formula, space group, case, method, calculated VBM–CBM gap [eV], experiment
D0a TiCu3, -, -, PBEsol, 0.00, -
SbSeBr, P3m1, -, OFR2, 0.96, "SbSeBr (SbSI type, Pnma): band gap = 1.84 eV"
ZnIn2SnN4, "Pm, No. 6", -, PBEsol, 0.00, -
ordered In0.4Al0.6As0.8Sb0.2, "Imm2, No. 44", at the lattice parameters of Ga2Al3As4Sb, HSE06, 1.53, -
ordered Ga0.5Al0.5As0.5Sb0.5, "P2/m, No. 10", at the lattice parameters of GaAlPSb, AM05, 0.00, -
B6NP4As, P3m1, -, evGW0@r2SCAN, 1.27, -
Gd2BiO2, I4/mmm, "+2% biaxial strain in the (001) plane, other dimensions held", HSE12s, 0.00, -
ruthenium tetraoxide (RuO4), "C2/c, No. 15", (001)-plane biaxial strain: +1%, HSE06+D3, 3.90, -
ordered Ba0.5Sr0.5TiO3, "Cm, No. 8", -, GW (G0W0@PBEsol), 3.63, "Ba0.5Sr0.5TiO3 (alloy, Pm-3m): optical gap = 3.05 eV (film, spin-coated at 5500 rpm on Si, annealed at 850 C, Tauc plot from reflectance)"
platinous sulfide (PtS), "Fm-3m, No. 225", -, r2SCAN, 0.00, PtS (P42/mmc): band gap = 0.64 eV (thermal gap)
HfZrTaSe6, "P3m1, No. 156", "+1% biaxial strain in (0001), no Poisson relaxation", HSE06+D3(BJ), 0.00, -
PdCuPSeS, "Cmc21, No. 36", at the lattice parameters of PdCuAsSeS, PBEsol, 0.00, -
cubic rubidium cadmium trichloride, -, -, DSH, 4.77, -
NbCu2CoAl2, "Pmma, No. 51", [010] axis strained uniaxially by -1%, r2SCAN, 0.00, -
WCo3Si5, "I-4m2, No. 119", (001)-plane biaxial strain: -0.8%, r2SCAN, 0.00, -
Nb3Sb2, R-3m, at 4 GPa, PBEsol, 0.00, -
HfWN, P4/nmm, -, HSE06, 0.00, -
Fe4Co3Mn, Pmmm, on the lattice of Fe4Pt3Mn, r2SCAN, 0.00, -
urea phase IV (CH4N2O), -, -, RS-DDH, 8.95, -
FeCo4Pd2Pt3, Pmm2, at 15 GPa, PBEsol, 0.00, -
Na2SnBrI3, "I4mm, No. 107", at 3 GPa, r2SCANh, 1.10, -
CuCd2GaS4, "Pmn21, No. 31", -, HSE06, 1.98, -
Hf4Si2GeZn, "P-6m2, No. 187", -, HISS, 0.00, -
ordered Mg0.125Zn0.875Se, "I-42m, No. 121", -, PBEsol, 1.36, -
Ba2SrHf3O9, "P4/mmm, No. 123", at 3 GPa, HSE06@PBE, 5.43, -
In8N3As4P, "P3m1, No. 156", -, HSE06, 0.00, -
UCo4Sn, "F-43m, No. 216", [111] axis strained uniaxially by +1.5%, WC, 0.00, -
Bi2Sb2Se3Te3, R-3m, R-3m order with 0% unlike pairs, HSE03, 0.45, -
La2GeBr2, "P-3m1, No. 164", -, LDA (VWN), 0.29, -
ordered In0.5Al0.5P, "P-4m2, No. 115", [001] axis strained uniaxially by +3%, GW (G0W0@PBE), 2.11, "In0.5Al0.5P (zincblende random alloy, F-43m): smallest direct gap = 2.6 eV (film, low-temperature optical absorption)"
Al3Ni4, "I4/mmm, No. 139", -, r2SCAN+rVV10, 0.00, -
Na4MgSi2Se6, "C2, No. 5", [100] axis strained uniaxially by -2%, B1WC, 3.75, unstrained Na4MgSi2Se6 (C2): band gap = 2.85 eV (UV-vis-NIR diffuse reflectance)